Computed values

With PBE0, we obtain for A-type Y2O3 [P-3m1] a computed bandgap of 6.47 eV. In the lab, Y2O3 (Ia-3) shows a band gap of 5.6 eV (approximate value).
Calculations on 3C-silicon carbide [F4̄3m, No. 216] ((110) biaxial strain, ε = +3%) with PBE+D4 yield a computed bandgap of 1.19 eV. In the lab, unstrained SiC (cubic 3C zincblende, F-43m) shows a band gap of 2.4 eV.
With TPSS, we obtain for dicalcium nitride [R3̄m, No. 166] a computed bandgap of 0.00 eV.
Calculations on Ba2 O6 Sn1 Ti1 [P4/mmm, No. 123] with PBEsol yield a computed bandgap of 1.86 eV.
With PBE0, we obtain for Ge3 S2 Se1 [Immm, No. 71] (remark: doubtful: the step to a band edge, which was taken from another method's bands, may not hold here) a computed bandgap of 0.00 eV.
Calculations on Fe3Co3Zn2C2 [P4mm] with r²SCAN yield a computed bandgap of 0.00 eV.
With PBE0, we obtain for ordered CuIn₀.₅Ga₀.₅O₂ [P6̄m2, No. 187] a computed bandgap of 2.38 eV.
With PBEsol0, we obtain for scandium niobate [P4̄m2, No. 115] a computed bandgap of 4.04 eV. Experiment gives ScNbO4 (monoclinic wolframite-type, P2/c) a band gap of 4.8 eV (powder, UV-vis diffuse reflectance).
With PBE+D3(BJ), we obtain for Br2 I1 Rb1 Sr1 [P4/mmm, No. 123] a computed bandgap of 3.74 eV.
With HSE06, we obtain for Bi1 I1 Ti1 [P3m1, No. 156] (at a pressure of 1 GPa) a computed bandgap of 0.00 eV.
Calculations on GeAs2S2Te2 [Imm2] with PBEsol yield a computed bandgap of 0.00 eV.
Calculations on Cl12 Cs4 Hf1 Sn1 [R3̄m, No. 166] ((101̄0) biaxial strain, ε = +1.5%) with HSE06@PBE yield a computed bandgap of 4.33 eV.
Calculations on Al1 In1 O3 [R3̄c, No. 167] with HSE06 yield a computed bandgap of 3.59 eV.
With LDA+U, we obtain for ordered Cd₁.₅Mg₀.₅GeO₃ [P4mm, No. 99] (at the lattice parameters of Cd₃Sn₂MgO₆) a computed bandgap of 0.00 eV.
With HSE06@PBE, we obtain for lanthanum yttrium oxide [P3̄m1, No. 164] ((0001) biaxial strain, ε = +0.8%) a computed bandgap of 5.64 eV.
With PBE0, we obtain for ordered Ge₀.₅Si₀.₅O₂ [C222₁, No. 20] a computed bandgap of 7.10 eV.
With HSE06@PBE, we obtain for an atomically thin sheet of molybdenum trioxide a computed bandgap of 3.24 eV.
With RPBE, we obtain for C1 Ni1 Pb1 [F4̄3m, No. 216] a computed bandgap of 0.00 eV.
Calculations on tetragonal strontium titanate with GLLB-SC yield a computed bandgap of 3.90 eV. In the lab, it shows a band gap of 3.22 eV (perovskite, single crystal, 8 K, photoluminescence).
With HSE06, we obtain for a sheet of WMoSe4 (on the lattice of WMoS4) a computed bandgap of 1.94 eV.
Calculations on ordered Cs₀.₅Rb₀.₅LuSe₂ [P1̄, No. 2] (P1̄-type ordering) with HSE06@PBE yield a computed bandgap of 2.83 eV.
With WC, we obtain for Hg1 Se1 Sn2 Te2 [P3̄m1, No. 164] a computed bandgap of 0.00 eV.
With HSE06@PBE, we obtain for double perovskite NaLa₂TaO₆ a computed bandgap of 6.18 eV.
With mBJ, we obtain for bismuth oxide [Fd3̄m, No. 227] ((111) biaxial strain, ε = +1%) a computed bandgap of 3.77 eV. In the lab, unstrained Bi2O3 (α) shows a band gap of 2.85 eV (indirect).
With HSE06@PBE, we obtain for ordered MoS₀.₇₅Se₁.₂₅ [P3m1, No. 156] (ordering with P3m1 symmetry, 10% of pairs unlike) a computed bandgap of 1.07 eV.
Calculations on B1 Ga1 N4 Y2 [Pm, No. 6] with PBE yield a computed bandgap of 1.88 eV.
Calculations on Ag3 H4 Li1 Pd2 [Amm2, No. 38] with PBE yield a computed bandgap of 0.00 eV.
Calculations on Sn5CdO6 [P4mm] with r2SCAN+rVV10 yield a computed bandgap of 0.00 eV.
With PBEsol, we obtain for CdZnSe2 [R3m] (+3% biaxial strain in the (0001) plane, other dimensions held) a computed bandgap of 0.54 eV. Experiment gives unstrained CdZnSe2 (alloy, F-43m) a band gap of 2.1 eV (experimental value quoted from Adachi's 2009 compilation).
Calculations on A15 Mo3Si [Pm-3n] (-3% biaxial strain in the (110) plane) with PBE yield a computed bandgap of 0.00 eV. When unstrained Mo3Si (Pm-3n) is measured, the band gap is 0 eV (a metal, no gap).
Calculations on C1 Ge2 Si1 [P3m1, No. 156] (at a pressure of 12 GPa) with r²SCAN yield a computed bandgap of 0.00 eV.
With LDA, we obtain for copper gallium oxide [Cmmm, No. 65] (initial space group Cmmm, variant 1) a computed bandgap of 0.00 eV. As measured, CuGaO2 (delafossite) has an optical gap of 3.6 eV (direct absorption edge).